DFT results

| crystal | symmetry | case | functional | remark | volume [Å³/atom] | expt. |
|---|---|---|---|---|---|---|
| In₆GaN₆Sb | R3m, No. 160 | - | r2SCAN meta-GGA | - | 17.4 | - |
| CoPdNi2Si4 | Pm | -1.5% biaxial strain in the (001) plane | r2SCAN meta-GGA | - | 12.3 | - |
| Ir₄Ni₅ | I4/mmm, No. 139 | - | r2SCAN meta-GGA | - | 12.7 | - |
| MnGa4 | Im-3m | +2% biaxial strain in the (110) plane | SevenNet-0 (machine-learned potential) | not the ground state | 17.9 | - |
| C₁₀H₁₅N₃S₈ | P1, No. 1 | - | r2SCAN+D3(BJ) | - | 12.7 | - |
| GaSn | P6̄m2, No. 187 | - | DFT (PBEsol) | - | 22.5 | - |
| Mn₈Sn | I4/mmm, No. 139 | uniaxially strained by -1% along [001] | DFT (PBEsol) | - | 11.4 | - |
| C4H8I4Sn | P-421c | +1% biaxial strain in the (110) plane | r2SCAN+D3(BJ) | - | 18.9 | unstrained C4H8I4Sn (P-421c): volume = 19.25 Å³/atom (298 K, diffraction) |